GaAlSe3 (Cc) was studied in r²SCAN+rVV10, where its formation energy equals -0.84 eV per atom. MgMo3F20 (P-1) was studied in r²SCAN+U+rVV10, where its net magnetic moment equals 0.00 μB per atom. Ni19FeO20 (C2/m) was studied in r²SCAN+U, where its shear modulus equals 103 GPa and its Young's modulus equals 266 GPa. Within HSE06, Mg2SnTe4 (I-4) is found to have a calculated band gap of 1.57 eV. Within DD-RSH-CAM with spin-orbit coupling, BeZn2Si3As6 (C2) is found to have a calculated band gap of 1.67 eV. Within r2SCAN, IrPd12Pt12Cu7 (Pm-3m) is found to have a density of 15.41 g/cm³, an energy above competing phases of 25 meV/atom and a states at Fermi level of 1.00 per eV per atom. MgSnI4 (P2_1/m) was studied in DD-r²SCANH with spin-orbit coupling, where its calculated band gap equals 3.43 eV. antimony tribromide (R-3) was studied in r²SCAN+rVV10, where its bulk modulus equals 7 GPa. Pt6ZnGa5 (P-62m) was studied in PBEsol, where its net magnetic moment equals 0.00 μB per atom. Within r2SCAN, a (13-1)-oriented surface of In8Ga16PN23 (Pm) is found to have a surface energy of 1.56 J/m². kotoite-type nickel orthoborate was studied in HSE06, where its calculated least direct gap equals 5.00 eV, its density equals 4.87 g/cm³ and its energy above competing phases equals -15 meV/atom. MgZnSiO4 (Imma) was studied in a hybrid's calculation of manganese's light (HSE06 ΔSCF on r²SCAN+U's structure, scaled to measurement), where its energy of Mn²⁺'s emission equals 1.64 eV. In2SnO4 (Fd-3m) was studied in r2SCAN, where its formation energy equals -1.57 eV per atom. Mg2Sc3Hf3N8 (C2/m) was studied in r2SCAN, where its volume equals 11.3 Å³ per atom. Within HSE06, K2AgBi (Cmcm) is found to have a calculated least direct gap of 1.65 eV. A (01-18)-oriented surface of Ga2Al2C (R-3m) was studied in r2SCAN, where its work function equals 4.03 eV.